{"compound": "VCo2Ni", "space_group": "R-3m", "method": "LAK", "remark": "doubtful", "calculated band gap [eV]": 0.00}
{"compound": "Pd12Zr2GeSi3", "space_group": "P-6", "method": "GGA-PBEsol", "density of states within about 0.4 eV of the Fermi level [states/eV per atom]": 0.366}
{"compound": "HfNbTi2O8", "space_group": "P1", "system": "neutral niobium antisite on the titanium site (NbTi) (site 1 of 2), 36-site supercell, all Δμ = 0 relative to the elemental phases", "method": "MACE-MPA-0 (machine-learned potential)", "formation energy [eV]": 2.29}
{"compound": "PtCu2 (010) surface", "space_group": "P2_1/m", "system": "4.1 Å thick layer", "method": "GGA-PBEsol", "density of states within about 0.2 eV of the Fermi level [states/eV per atom]": 0.709}
{"compound": "Li4Nb3Mn3Te2O16", "space_group": "Cm", "system": "neutral Li vacancy (site 1 of 4), 28-atom cell, from the pure elements", "method": "GGA-PBE", "remark": "not the ground state", "formation energy [eV]": 2.03}
{"compound": "NiMoP2 (10-10) surface", "space_group": "P6_3/mmc", "system": "11.6 Å thick layer", "method": "GGA-PBE", "work function [eV]": 4.90}
{"compound": "ZrTi3O8", "space_group": "Cm", "system": "neutral vacant oxygen site (VO) (site 2 of 8), 36-site supercell, all Δμ = 0 relative to the elemental phases", "method": "GGA-PBE", "remark": "doubtful: it includes the strain energy of another functional's geometry", "formation energy [eV]": 5.30}
{"compound": "TiNbC (11-20) surface", "space_group": "P3m1", "system": "7.6 Å thick layer", "method": "GGA-PBEsol", "density of states within about 0.2 eV of the Fermi level [states/eV per atom]": 0.825}
{"compound": "SnSiO4", "space_group": "Pnc2", "method": "rigid-ion Morse (force field)", "elastic Debye temperature [K]": 661.6}
{"compound": "Sc2AlN3", "space_group": "Immm", "system": "Sn substituting for Sc, 1 in 10", "method": "r²SCAN", "remark": "doubtful: it includes the strain energy of another functional's geometry", "substitution energy [eV]": 5.63}
{"compound": "MnFe2Co6Si3", "space_group": "I4/mmm", "system": "neutral Co vacancy (next to 4 Fe and 4 Si), 24-atom cell", "method": "GGA-PBE", "net spin moment of the cell [μB]": 30.47, "largest spin moment on one atom [μB]": 3.022}
{"compound": "ilmenite-type ZnSnO3 (10-11) surface", "system": "8.9 Å thick layer", "method": "GGA-PBE", "surface energy [J/m2]": 1.46}
{"compound": "InGaP2", "space_group": "R-3m", "method": "GGA-PBEsol", "density of states within about 0.2 eV of the Fermi level [states/eV per atom]": 0.535, "mean Fermi velocity [10⁵ m/s]": 7.067}
{"compound": "AlB2-type NbB2", "space_group": "P6/mmm", "system": "(11-20) surface, 7.7 Å film", "method": "WC", "remark": "doubtful", "density of states within about 0.2 eV of the Fermi level [states/eV per atom]": 0.247}
{"compound": "TaNbC", "space_group": "P3m1", "system": "scandium replacing niobium (ScNb) (site 1 of 3), 16.7% Sc doping", "method": "PW91", "density of states within about 0.4 eV of the Fermi level [states/eV per atom]": 0.469}
{"compound": "CrFeTe2", "space_group": "P-3m1", "method": "GGA-PBEsol", "formation energy [eV/atom]": 0.06}
{"compound": "WSSe", "space_group": "R3m", "method": "HSE", "calculated band gap [eV]": 1.34, "observed": "WSSe (R3m): optical gap 1.84 eV (film, 1 layer, photoluminescence band centre)"}
{"compound": "WSTe", "space_group": "P-3m1", "method": "GGA-PBE", "calculated band gap [eV]": 0.22}
{"compound": "Al4GeO8 (001) surface", "space_group": "C2/m", "system": "7.6 Å thick layer", "method": "GGA-PBE", "electron affinity [eV]": 4.90}
{"compound": "LaIrNiAs2", "space_group": "P4/nmm", "method": "GGA-PBE", "lattice constant a [Å]": 4.350, "lattice constant c [Å]": 9.743, "density [g/cm³]": 9.719, "mean distance to the nearest neighbour [Å]": 2.623, "shortest distance between two atoms [Å]": 2.477}
{"compound": "TaNbC2 (11-20) surface", "space_group": "P-6m2", "system": "3.7 Å thick layer", "method": "revPBE", "remark": "doubtful: it includes the strain energy of another functional's geometry", "surface energy [J/m2]": 1.92}
{"compound": "W2CoPtP2 (100) surface", "space_group": "Pmn2_1", "system": "7.9 Å thick layer", "method": "MACE-MPA-0 (machine-learned potential)", "surface energy [J/m2]": 1.60}
{"compound": "ScInN2", "space_group": "C2/m", "system": "(010) surface, 6.5 Å film", "method": "MACE-MPA-0 (machine-learned potential)", "surface energy [J/m2]": 1.80}
{"compound": "LiCuO", "space_group": "I4/mmm", "system": "zinc replacing lithium (ZnLi), 1 in every 12 substituted", "method": "PET-MAD-S 1.6 (machine-learned potential)", "substitution energy [eV]": 2.16}